ZnGaAlO4 (Imma, #74), (100)-plane biaxial strain: +3% by PBE0@PBE => theoretical smallest direct gap 5.272 eV
theta-aluminium oxide, +3.38% [001]/[010] shear strain by HSE06+D3(BJ) => theoretical smallest direct gap 6.565 eV; vs observed: unstrained Al2O3 (corundum, R-3c): band gap = 9.1 eV (300 K, normal-incidence specular reflectance)
wurtzite aluminium antimonide, (0001)-plane biaxial strain: +2.25% by HSE06@PBE => theoretical smallest direct gap 1.205 eV; vs observed: unstrained AlSb (F-43m): smallest direct gap = 2.22 eV
KSn2Cl5 (I4/mcm), at 1 GPa by r²SCAN => theoretical smallest direct gap 3.303 eV
CdSnO2 (P4mm, #99) by rev-vdW-DF2 => theoretical smallest direct gap 1.144 eV
Li2ZnCdP2 (P-4m2, #115), +2% axial strain along [100] at fixed cross-section by HSE06@PBE => theoretical smallest direct gap 1.604 eV
Ge2SiN4 (P21/m, #11), (010)-plane biaxial strain: -0.8% by PBEsol => theoretical smallest direct gap 2.726 eV
monoclinic disodium carbonate, ε_[001] = +2%, uniaxial by HSE06@PBE => theoretical smallest direct gap 5.863 eV
GeTiO3 (Pm-3m) by PBEsol => theoretical smallest direct gap 2.078 eV
sinoite (disilicon dinitride oxide), +1.5% [001]/[100] shear strain by HSE06@PBE => theoretical smallest direct gap 6.393 eV
disilver carbonate (Ag2CO3) (C2/m, #12) by HSE06@PBE => theoretical smallest direct gap 2.006 eV
InAlGa2S6 (Cm), +0.75% uniaxial strain along [010] by HSE06@PBE => theoretical smallest direct gap 2.585 eV
Sc3GaN4 (C2/m) by HSE06 => theoretical smallest direct gap 1.589 eV
TiMoS2Se2 (P3m1, #156), ε_[1-100] = -1%, uniaxial by GFN1-xTB (tight binding) (remark: doubtful: it relaxed to a cell whose proportions differ from the given one's by over 8%) => theoretical smallest direct gap 0.437 eV
GaB2PAs2 (P3m1, #156) by GW (G0W0 from PBE) => theoretical smallest direct gap 2.098 eV
nitratine (NaNO3) (R-3c), -1.2% biaxial strain in the (0001) plane by HSE06@PBE => theoretical smallest direct gap 5.510 eV
Al3PAsSb (P3m1) by WC => theoretical smallest direct gap 0.519 eV
HfSnS4 (Imma, #74), (010)-plane biaxial strain: -2.25%, cell clamped out of plane by PBEsol (remark: doubtful: the gap is so narrow that the bands may be crossed or inverted) => theoretical smallest direct gap 0.037 eV
mercurous tellurite (Hg2TeO3) (Pma2, #28), under 2 GPa pressure by HSE06@PBE (remark: doubtful: the step to a band edge, which was taken from another method's bands, may not hold here) => theoretical smallest direct gap 2.558 eV
W2MoO9 (Cmmm, #65) by PBE (remark: doubtful: the gap is so narrow that the bands may be crossed or inverted) => theoretical smallest direct gap 0.901 eV
WMoTe4, sheet by PBE => theoretical smallest direct gap 1.174 eV
TiSiC2 (P63mc, #186) by PBE => theoretical smallest direct gap 1.030 eV
GaIn2BN4 (Cm, #8) by HSE06@PBE => theoretical smallest direct gap 1.293 eV
MoSSe (P-6m2, #187) by PBE0 => theoretical smallest direct gap 1.972 eV
NaBiHf2O6 (Fm-3m, #225) by HSE06@PBE => theoretical smallest direct gap 2.447 eV
Be2Cd2SeTe3 (C2, #5) by HSE06 => theoretical smallest direct gap 2.426 eV
wurtzite aluminum monophosphide (P63mc, #186) by HSE06 => theoretical smallest direct gap 3.230 eV; vs observed: AlP (F-43m): smallest direct gap = 3.6 eV (298 K, at zone centre)
wurtzite beryllium selenide by GW (G0W0 from PBE) => theoretical smallest direct gap 5.376 eV; vs observed: BeSe (zincblende, F-43m): smallest direct gap = 5.5 eV (direct gap at zone centre)
scandium orthotantalate (ScTaO4) (P21, #4) by PBEsol => theoretical smallest direct gap 3.212 eV
CuAu-ordered GaAlN2 (P-4m2, #115) by HSE06@PBE => theoretical smallest direct gap 4.176 eV
GaAl2PAs2 (P3m1, #156), (0001)-plane biaxial strain: -3.6%, cell clamped out of plane by GW (G0W0 from PBE) => theoretical smallest direct gap 2.785 eV
Ba2ZrPbO6 (Fm-3m, #225), (001)-plane biaxial strain: -1% by HSE06@PBE => theoretical smallest direct gap 3.833 eV